| Compound | Symmetry | Case | measured | Functional | Remark | Result |
|---|---|---|---|---|---|---|
| Na2TaSBr5 | I4mm | - | - | PET-OMat-S+D3(BJ) (machine-learned potential) | - | heat of formation -1.32 eV per atom |
| ScNbO4 | Cmc21 | +0.8% biaxial strain in the (001) plane | - | HSE06 | - | out-of-plane strain normal to (001) -0.384 % |
| NiAs-type barium monoxide | P6₃/mmc, No. 194 | +1.2% [11̄00] uniaxial strain | - | SG4 | - | strain energy 0.566 meV per atom; uniaxial normal stress (compression negative) 0.876 GPa |
| BaNiO3 | P63mc | +1% biaxial strain in the (0001) plane | - | r2SCAN | doubtful; without LO-TO splitting | highest optical phonon frequency at Γ 645 1/cm |
| Pd₅ZnAs | P4/mmm, No. 123 | - | - | MACE-MPA-0 (machine-learned potential) | - | cell volume per atom 15.8 Å^3/atom |
| PbFe₆Si | P4/mmm, No. 123 | - | - | AM05 | - | net magnetization 1.45 μB per atom |
| AlGa₃P₂Sb₂ | Pmm2, No. 25 | - | - | LDA | - | cell volume per atom 23.6 Å^3/atom |
| rutile germanium oxide | P4₂/mnm, No. 136 | (110) plane strained biaxially by -0.75% | unstrained GeO2 (rutile-type, P42/mnm): highest zone-centre phonon = 873 cm⁻¹ (300 K, micro-Raman spectroscopy) | r2SCAN | without LO-TO splitting | highest optical phonon frequency at Γ 872 1/cm |
| TiHfS₂Se₂ | P3m1, No. 156 | - | - | r²SCAN-L | doubtful: it includes the strain energy of another functional's geometry | heat of formation -1.48 eV per atom |
| Mo₂TaZrGe₂ | P4mm, No. 99 | - | - | HSE06 | - | heat of formation -0.40 eV per atom |
| Al₅Ni₄Rh | P4/mmm, No. 123 | - | - | PBEsol | - | cell volume per atom 12.0 Å^3/atom |
| Ba2Cl5 | Ibam | - | - | HSE06 | - | heat of formation -2.24 eV per atom |
| CaO₂ (calcium peroxide) | Cmcm, No. 63 | - | - | HISS | - | calculated minimum direct band gap 6.204 eV |
| AuLu₂LiO₂Te₂ | P4̄m2, No. 115 | - | - | TASK | doubtful | hole effective mass (harmonic mean over directions) 0.467 m_0 |
| CeZrPd2Sb2 | P-3m1 | - | - | MACE-MPA-0 (machine-learned potential) | not the ground state | bulk modulus B_0 92 GPa |
| BiAlCdS | R3m, No. 160 | cell parameters taken from CdAlSbS | - | B1WC | - | calculated minimum direct band gap 0.322 eV |
| GaPt₂Hf₂Sb | I4̄2d, No. 122 | - | - | revPBE0 | - | calculated band gap 1.94 eV |
| La2BiO2 | I4/mmm | -1.6% biaxial strain in the (001) plane | - | HSE06 | - | cell volume per atom 23.1 Å^3/atom |
| AsAlNP | P222₁, No. 17 | - | - | LDA | doubtful: it includes the strain energy of another functional's geometry | heat of formation -0.20 eV per atom |
| CuAg₂SbS₄ | I4̄, No. 82 | - | - | PET-OMAD-S (machine-learned potential) | - | elastic stiffness coefficient c44 20.23 GPa; ν (Hill average) 0.392; longitudinal wave velocity of the polycrystalline aggregate 4.074 km s⁻¹; transverse elastic wave velocity in the polycrystal 1.720 km s⁻¹; θ_D from elastic constants 207.7 K |
| Rh₂Al₃ | P3̄m1, No. 164 | - | - | TM | - | cell volume per atom 15.2 Å^3/atom |
| FeVF₆ | R3̄, No. 148 | (0001) plane strained biaxially by -2% | - | MACE-MPA-0 (machine-learned potential) | - | lowest zone-center optical phonon frequency (negative if imaginary) 68.43 1/cm |
| SnInSb | P3m1, No. 156 | +1.5% axial strain along [0001] at fixed cross-section | - | r2SCAN | - | nearest-neighbor distance averaged over all atoms 3.030 angstrom; minimum first-shell distance around Sn 2.980 angstrom; maximum first-shell Sn–neighbour separation r_max 3.223 angstrom |
| SrLuAgSe3 | Cmcm | - | - | PBEsol | - | cell volume per atom 24.1 Å^3/atom |
| Ga₅P₂As₂Sb | Imm2, No. 44 | - | - | PET-OMAD-S (machine-learned potential) | - | θ_D from elastic constants 318.7 K |
| Zn₂HgMg₃Te₆ | P3m1, No. 156 | - | - | PET-OMat-S+D3(BJ) (machine-learned potential) | - | G_VRH 12.85 GPa; Young's modulus (Voigt–Reuss–Hill average) 34.83 GPa; elastic stiffness coefficient c11 57.64 GPa; elastic stiffness coefficient c12 33.02 GPa; elastic stiffness coefficient c13 27.33 GPa; elastic stiffness coefficient c33 71.62 GPa |
| ZnAuYLa | P4mm, No. 99 | - | - | N12 | - | θ_D from elastic constants 219.9 K |
| Pt₃Mo₅ | Cmmm, No. 65 | - | - | HSE03 | - | N(E) within ~0.2 eV of E_F 0.586 states/eV per atom |
| Cu3AsTe2Se2 | C2 | +3% uniaxial strain along [001] | - | SevenNet-l3i5 (machine-learned potential) | - | strain energy 1.807 meV per atom; uniaxial normal stress (compression negative) 0.829 GPa |
| Ag₃Rb₃Sb₂ | R3̄m, No. 166 | - | - | PET-OMat-S+D3(BJ) (machine-learned potential) | - | bulk modulus B_0 20 GPa |
| Ni₆Ge₂Si | P6̄2m, No. 189 | - | - | HSE06 | doubtful: it includes the strain energy of another functional's geometry | heat of formation -0.44 eV per atom |
| In₅NAs₄ | R3m, No. 160 | - | - | AM05 | - | N(E) within ~0.2 eV of E_F 0.091 states/eV per atom |